Li2SrPuCl8 in #10 by r²SCAN+rVV10 -> total magnetic moment per atom 0.33 Bohr magnetons per atom
Cs3VBr6 in #167 by r²SCAN+U+rVV10 -> total magnetic moment per atom 0.20 Bohr magnetons per atom
Nb2Mn3Sn in #194 by r²SCAN -> total magnetic moment per atom 0.00 Bohr magnetons per atom
URhGe2 in Immm by r²SCAN -> total magnetic moment per atom 0.00 Bohr magnetons per atom [experimental value: saturation moment per atom = 0.192 μB (single crystal, 2 K, SQUID magnetometry)]
La5Tc2O12 in C2/m by r²SCAN -> total magnetic moment per atom 0.00 Bohr magnetons per atom
Ni12CuZn3 in #123 by r²SCAN -> total magnetic moment per atom 0.38 Bohr magnetons per atom
Sc3Ni in #62 by r²SCAN -> total magnetic moment per atom 0.00 Bohr magnetons per atom
MoP2O7 in #14 by r²SCAN+U -> total magnetic moment per atom 0.00 Bohr magnetons per atom
SrFe3Si2 in P63/mmc by r²SCAN -> total magnetic moment per atom 1.03 Bohr magnetons per atom
FeTi3Sb2(PO4)6 in R3 by r²SCAN+U -> total magnetic moment per atom 0.17 Bohr magnetons per atom
YNiRu2C in #123 by r²SCAN -> total magnetic moment per atom 0.20 Bohr magnetons per atom
orthorhombic GdCoO3 by r²SCAN+U -> total magnetic moment per atom 0.70 Bohr magnetons per atom